Computed values

TiNi2 in Fd-3m, #227 by HSE06 (remark: without LO-TO splitting) → highest zone-center phonon frequency 418 cm⁻¹
Cu2GeS3 in Imm2, #44 by vdW-DF (remark: doubtful: it includes the strain energy of another functional's geometry) → formation energy -0.32 eV per atom [experimental value: Cu2GeS3 (Cc): formation enthalpy -213.7 kJ/mol (298 K, EMF with Cu4RbCl3I2 solid electrolyte)]
Mg4Pt3AuGa2 in C2, #5, biaxially strained by +3% in the (001) plane by PET-OMAD-S (machine-learned potential) → energy relative to the unstrained cell 13.43 meV/atom, mean in-plane stress, positive in tension 3.999 GPa
Ca4Po3Te in Pm-3m, #221 by LDA → hole mass (harmonic mean over directions) 0.215 m_e, shear modulus (Hill average) 26.73 GPa, Young's modulus (Hill average) 65.78 GPa, highest zone-centre vibration of the computed cell 171.3 cm⁻¹, energy of mixing from CaPo and CaTe in the Fm-3m structure 4.474 meV/atom, Poisson's ratio (Hill average) 0.231